DFT results

TiHf$_{2}$S$_{4}$Se$_{2}$ in P$\bar{3}$m1, No. 164 | r2SCAN+rVV10 (remark: without LO-TO splitting) | highest Γ-point phonon frequency 342 cm-1
MoIn$_{4}$ in Im$\bar{3}$m, No. 229 | WC (remark: without LO-TO splitting) | highest Γ-point phonon frequency 240 cm-1
Bi$_{2}$O$_{2}$Te in I4/mmm, No. 139 | SevenNet-0 (machine-learned potential) (remark: without LO-TO splitting) | highest Γ-point phonon frequency 309 cm-1
Pb$_{3}$CdS$_{2}$Se$_{2}$ in R3m, No. 160 | PET-OMAD-S (machine-learned potential) (remark: without LO-TO splitting) | highest Γ-point phonon frequency 219 cm-1
In$_{3}$BN$_{3}$P in P3m1, No. 156, biaxially strained by +2% in the (11$\bar{2}$0) plane | MACE-MPA-0 (machine-learned potential) (remark: without LO-TO splitting) | highest Γ-point phonon frequency 734 cm-1
Sr$_{2}$CuO$_{4}$ in I4/mmm, No. 139 | DFT (PBEsol) (remark: without LO-TO splitting) | highest Γ-point phonon frequency 561 cm-1
orthorhombic SnSe in Pnma, No. 62, sheared by +6.75% between the [010] and [100] axes | rVV10 (remark: without LO-TO splitting) | highest Γ-point phonon frequency 174 cm-1
LuCuNO in P4/mmm, No. 123 | PET-OMat-S (machine-learned potential) (remark: without LO-TO splitting) | highest Γ-point phonon frequency 570 cm-1
CsLiCdF$_{6}$ in P312, No. 149 | PET-MAD-S 1.6 (machine-learned potential) (remark: without LO-TO splitting) | highest Γ-point phonon frequency 460 cm-1
KTlAu$_{4}$Nb$_{2}$S$_{8}$ in Pm, No. 6 | PET-MAD-S 1.6 (machine-learned potential) (remark: without LO-TO splitting) | highest Γ-point phonon frequency 420 cm-1
RbTaF$_{6}$ in Fm$\bar{3}$m, No. 225, -1% axial strain in the [001] direction | r2SCAN meta-GGA (remark: without LO-TO splitting) | highest Γ-point phonon frequency 694 cm-1
Fe4ZrSi3 in P4/mmm | r2SCAN meta-GGA (remark: without LO-TO splitting) | highest Γ-point phonon frequency 457 cm-1
IrCu$_{3}$ in P$\bar{6}$m2, No. 187 | HSE06 hybrid DFT (remark: without LO-TO splitting) | highest Γ-point phonon frequency 228 cm-1
ordered Ba$_{2}$ZnSb$_{0.5}$As$_{0.5}$Bi in Cm, No. 8 | DFT (PBEsol) (remark: without LO-TO splitting) | highest Γ-point phonon frequency 205 cm-1
CaZnO$_{2}$ in R$\bar{3}$m, No. 166 | DFT-LDA (remark: without LO-TO splitting) | highest Γ-point phonon frequency 776 cm-1
zincblende MgSe, biaxially strained by +2.4% in the (001) plane | DFT (PBEsol) (remark: without LO-TO splitting) | highest Γ-point phonon frequency 270 cm-1
Rb$_{2}$AuH$_{5}$ in I4mm, No. 107 | WC (remark: without LO-TO splitting) | highest Γ-point phonon frequency 2049 cm-1
LiBiTi$_{2}$O$_{6}$ in P4mm, No. 99 | MACE-MPA-0+D3(BJ) (machine-learned potential) (remark: without LO-TO splitting) | highest Γ-point phonon frequency 793 cm-1
LiFeF$_{6}$ in R$\bar{3}$, No. 148, sheared by +1.8% between the [0001] and [11$\bar{2}$0] axes | r2SCAN meta-GGA (remark: without LO-TO splitting) | highest Γ-point phonon frequency 680 cm-1
Sr$_{2}$Pt$_{3}$Sn in R$\bar{3}$m, No. 166 | PET-OMat-S (machine-learned potential) (remark: without LO-TO splitting) | highest Γ-point phonon frequency 187 cm-1
Ni$_{2}$GeO$_{4}$ in Fd$\bar{3}$m, No. 227 | HISS (remark: without LO-TO splitting) | highest Γ-point phonon frequency 814 cm-1
GaSbO$_{4}$ in F$\bar{4}$3m, No. 216 | WC (remark: without LO-TO splitting) | highest Γ-point phonon frequency 946 cm-1
SrCO$_{3}$ in R3m, No. 160, -0.75% axial strain in the [0001] direction | r2SCAN meta-GGA (remark: without LO-TO splitting) | highest Γ-point phonon frequency 1436 cm-1 [expt.: unstrained SrCO3 (Pnma): highest zone-centre phonon 1546 cm⁻¹ (298 K, Raman spectroscopy)]
Ba$_{4}$AsSe$_{2}$Cl in P2/m, No. 10 | PET-MAD-S 1.6+D3(BJ) (machine-learned potential) (remark: without LO-TO splitting) | highest Γ-point phonon frequency 147 cm-1